According to PBE+U, Cr3V4LuO12 (space group C2/m, no. 12) has a ΔH_f of -2.50 eV atom⁻¹.
At the r2SCAN meta-GGA level, hcp Pt (space group P63/mmc) (remark: doubtful: it includes the strain energy of another functional's geometry) shows a structural energy difference ΔE relative to the fcc phase of 66.76 meV/atom.
At the SCAN level, tantalum(V) oxide (space group I4/mmm, no. 139) (at a pressure of 6 GPa) shows a theoretical electronic band gap of 2.17 eV. Experimentally, Ta2O5 (phase not stated) at ambient pressure has a band gap of 4.2 eV (300 K).
According to HSE06@PBE, Zr2N2ClBr (space group Pmm2, no. 25) (+1.6% biaxial strain parallel to (001)) has a theoretical electronic band gap of 2.96 eV.
At the r2SCAN meta-GGA level, Pb4S3Se (space group C2/m, no. 12) shows a volume of 27.3 Å³/atom.
At the GFN1-xTB (tight binding) level, WMoS4 (space group Cm) (-1.2% biaxial strain in the (100) plane) shows a hole conductivity effective mass (directional harmonic mean) of 0.790 m₀, a strain energy per atom of 3.396 meV/atom and an avg. in-plane stress (+ = tension) of -2.691 GPa.
According to SevenNet-l3i5 (machine-learned potential), MoCrC (space group P3m1, no. 156) has a lowest optical phonon frequency at Γ (imaginary shown as negative) of 173.7 cm⁻¹.
At the MACE-MPA-0 (machine-learned potential) level, Zn4Cd3MgO8 (space group P3m1, no. 156) (+2% biaxial strain parallel to (0001)) shows a strain energy per atom of 5.107 meV/atom and an avg. in-plane stress (+ = tension) of 2.849 GPa.
According to HSE06 hybrid DFT, boron antimonide (space group P3m1, no. 156) has a theoretical electronic band gap of 0.00 eV.
At the PET-OMat-S (machine-learned potential) level, hafnon (hafnium orthosilicate) (under +3.38% shear between [100] and [001]) shows a strain energy per atom of 4.290 meV/atom and a shear stress component of 3.669 GPa.
At the PBE0@PBE level, GeSiO4 (space group Cmmm) (+2.4% uniaxial strain along [001]) shows a theoretical electronic band gap of 5.61 eV.
At the AM05 level, zinc(II) selenide shows a theoretical electronic band gap of 1.33 eV. As measured, it has a band gap of 2.6 eV (cubic).
At the PBE0 level, BaMg2Bi2 (space group P-3m1) shows a theoretical electronic band gap of 1.64 eV.
According to DFT (PBE), Al4Y3N7 (space group C2/m, no. 12) has a theoretical lowest direct bandgap of 1.769 eV.
At the DFT-LDA level, InGaAsSb (space group P3m1, no. 156) shows a ΔH_f of -0.16 eV atom⁻¹.
At the PBE+D4 level, Al2SeS (space group P-6m2, no. 187) (keeping the Ga2SeS lattice) shows a theoretical electronic band gap of 1.03 eV.
According to HSE06@PBE, ZnMgO2 (space group P-3m1, no. 164) (uniaxial [11-20] strain of -1.2%) has a theoretical electronic band gap of 3.77 eV. Experiment gives Mg0.5Zn0.5O (alloy) a band gap of 4.5 eV (film, metastable solid solution).
At the PBE+D3(BJ) level, Mg10GaBi (space group C2) shows a theoretical electronic band gap of 0.00 eV.
According to DFT-LDA, magnesium metasilicate (space group C2/m, no. 12) (+2% biaxial strain parallel to (001)) has a theoretical electronic band gap of 4.01 eV. Experiment gives unstrained MgSiO3 (enstatite, Pbca) a band gap of 8.8 eV (300 K, normal-incidence specular reflectance).
According to DFT (PBE), TlCl (space group Pm-3m) has a volume of 29.5 Å³/atom. In the lab, TlCl (Pm-3m) shows a volume of 29.68 Å³/atom (diffraction).
According to PET-OMat-S (machine-learned potential), C54 TiGe2 (space group Fddd) (-0.75% biaxial strain in the (001) plane) has a strain energy per atom of 1.149 meV/atom and an avg. in-plane stress (+ = tension) of -1.506 GPa.
At the r2SCAN meta-GGA level, a sheet of NbWS4 shows a lowest optical phonon frequency at Γ (imaginary shown as negative) of 134.8 cm⁻¹.
At the SevenNet-0 (machine-learned potential) level, FeCaBa2O4 (space group Pmmm, no. 47) shows a lowest optical phonon frequency at Γ (imaginary shown as negative) of -147.1 cm⁻¹.
According to EAM (force field), CuCoMo6 (space group Pm-3, no. 200) has a longitudinal acoustic velocity (polycrystalline average) of 5.899 km s⁻¹, a transverse acoustic velocity v_T in polycrystalline form of 3.189 km s⁻¹ and a θ_D from the mean sound velocity of 425.8 K.
According to r2SCAN meta-GGA, wurtzite indium(III) phosphide (space group P6_3mc, no. 186) (uniaxial [0001] strain of +3%) has an average electron effective mass of 0.07 m₀. In experiments on InP (P63mc), the electron mass is 0.078 m_e (nanostructure, along c, magneto-photoluminescence up to 29 T).
According to RPBE, NiCaPCl (space group I-4m2, no. 119) has a volume of 20.9 Å³/atom.
At the Stillinger-Weber (force field) level, Zn3Cd2SeTe4 (space group R3m, no. 160) shows a G_VRH of 21.79 GPa, a VRH Young's modulus of 57.08 GPa, a second-order elastic constant C11 of 82.97 GPa, a second-order elastic constant C12 of 36.01 GPa, a second-order elastic constant C13 of 32.64 GPa and a second-order elastic constant C33 of 81.45 GPa.
At the DFT-LDA level, a sheet of W2SeTe3 (uniaxially strained in-plane by +3%, normal to a shortest lattice vector) shows a strain energy per atom of 9.139 meV/atom and a 2D uniaxial stress σ (positive in tension) of 2.848 N/m.
According to PW91, CuAuHf2Si4 (space group P-4m2, no. 115) has a density of states within about 0.2 eV of the Fermi energy of 0.400 states/eV per atom.
According to DFT (PBE), RbMg2AsSe (space group I-4m2) (on the lattice of RbCd2AsSe) has a theoretical electronic band gap of 0.58 eV.
At the Stillinger-Weber (force field) level, HgZnSeTe (space group R3m) (-3% uniaxial strain along [0001], other dimensions held) (remark: without LO-TO splitting) shows a highest-frequency Γ mode without LO–TO splitting of 298 cm⁻¹.
According to HSEsol, Bi3SbS6 (space group R3m) has a theoretical lowest direct bandgap of 0.840 eV.